Simulation summary

langasite Ba3Fe3NbO14Si2 by DFT (r2SCAN) (remark: not the ground state) => a-axis length 8.579 Å, lattice parameter c 5.239 Å [lab value: a = 8.523, c = 5.235 Å (langasite, 300 K, x-ray powder diffraction)]
Cd2HgZnSe4 (space group P-4m2), neutral Cd vacancy, 32-atom cell by DFT (r2SCAN) => mean outward NN displacement Δr around the defect -0.208 Å, maximum change in position of a host atom 0.234 Å
ordered Ba0.25Sr0.75S (space group P4/mmm, #123) by PET-MAD-S 1.6+D3(BJ) (machine-learned potential) => lowest zone-center optical phonon frequency (negative if imaginary) 56.14 cm⁻¹
Ti6Fe4AlIn (space group I4/mmm) by DFT (r2SCAN) => enthalpy of formation -0.21 eV/atom
MnBiS2Cl (space group Pnma), neutral Bi-on-Mn antisite, 40-atom cell by r2SCAN+rVV10 (remark: not the ground state; doubtful: the run may have ended in a false, metastable or unconverged electronic or spin state) => computed largest spacing between adjacent energy levels near the Fermi level 0.558 eV, computed E_LUMO − E_HOMO 0.142 eV
strontium magnesium titanium oxide SrMg2Ti2O7 (space group Cm, #8) by optPBE-vdW (remark: doubtful: it includes the strain energy of another functional's geometry) => enthalpy of formation -3.14 eV/atom
rubidium calcium thorium selenide Rb2CaThSe4 (space group P2/m, #10), La_{Th} center, 1-in-4 replacement by mBEEF (remark: doubtful: it includes the strain energy of another functional's geometry) => substitution energy E_sub 1.16 eV
zirconium selenide Zr3Se2 (space group I4/mmm, #139) by DFT (r2SCAN) => a-axis length 3.627 Å, lattice parameter c 17.00 Å